YAgTe2 [P3m1] / CAM-B3LYP / theoretical minimum direct band gap: 5.017 eV
YRhPdIn [F-43m] / HSE06 (remark: without LO-TO splitting) / maximum zone-center phonon frequency (no LO-TO splitting): 179 cm⁻¹
SrCaHf2N4 [P4mm] / PET-OMAD-S (machine-learned potential) (remark: without LO-TO splitting) / maximum zone-center phonon frequency (no LO-TO splitting): 733 cm⁻¹
Hf3In2Al [P4/mmm] / PBEsol / intrinsic resistivity at 300 K: 17.5 uOhm cm
Hf4SnPbAs6 [I-42m] / r²SCAN / density of states within about 0.4 eV of the Fermi energy: 0.386 states/eV per atom / Voigt–Reuss–Hill shear modulus: 43.76 GPa / polycrystalline Young's modulus (Hill): 115.7 GPa / elastic stiffness coefficient c11: 244.3 GPa / elastic stiffness coefficient c12: 28.53 GPa / elastic stiffness coefficient c13: 58.07 GPa
Cd3ZnSe4 [Cm] / HSE06 / mean interatomic distance between cadmium and its 4 nearest neighbouring atoms: 2.649 Å
cubic Laves phase YbCo2, biaxial ε∥ = +3%, (001) plane / PBEsol (remark: doubtful) / average distance from each atom to its closest neighbor: 2.592 Å / shortest Yb–neighbor distance in the first coordination shell: 2.836 Å / maximum distance from Yb to its first-shell neighbors: 3.059 Å
beta-Sn [I4_1/amd], under uniaxial strain of +0.5% in the [100] direction / PBEsol / frequency of the lowest Γ-point optical mode (negative values denote imaginary frequencies): 43.94 cm⁻¹
Cd3SnSe4 [I-42m], under uniaxial strain of +2% in the [100] direction / r²SCAN / theoretical minimum direct band gap: 1.775 eV
MgLi2SbS4 [I-42m] / LDA / theoretical bandgap: 0.00 eV
HfCu2Al [P6_3/mmc] / PBEsol / density of states within about 0.2 eV of the Fermi energy: 0.328 states/eV per atom / Voigt–Reuss–Hill shear modulus: 80.39 GPa / polycrystalline Young's modulus (Hill): 203.9 GPa / elastic stiffness coefficient c11: 254.4 GPa / elastic stiffness coefficient c12: 100.2 GPa / elastic stiffness coefficient c13: 84.73 GPa
KAgTiF6 [P312] / r²SCAN / V/N: 17.2 Å3/atom
HfTe [I4_1md] / HSE06 (remark: doubtful: it includes the strain energy of another functional's geometry) / total-energy difference E − E_P-6m2: 27.88 meV atom⁻¹
VS [P-6m2] / LDA / V/N: 12.5 Å3/atom [observed: VS (P63/mmc): volume 14.21 Å³/atom (diffraction)]
LaLuNb2O8 [Cm], -2% biaxial strain in the (001) plane / PBEsol / frequency of the lowest Γ-point optical mode (negative values denote imaginary frequencies): 69.96 cm⁻¹ / mean clamped-ion dielectric constant: 5.324 / long-wavelength refractive index n∞ averaged over polarisation directions: 2.307
AlAs [P4_2/mnm] / optPBE-vdW / theoretical bandgap: 1.41 eV [observed: AlAs (F-43m): band gap 2.16 eV]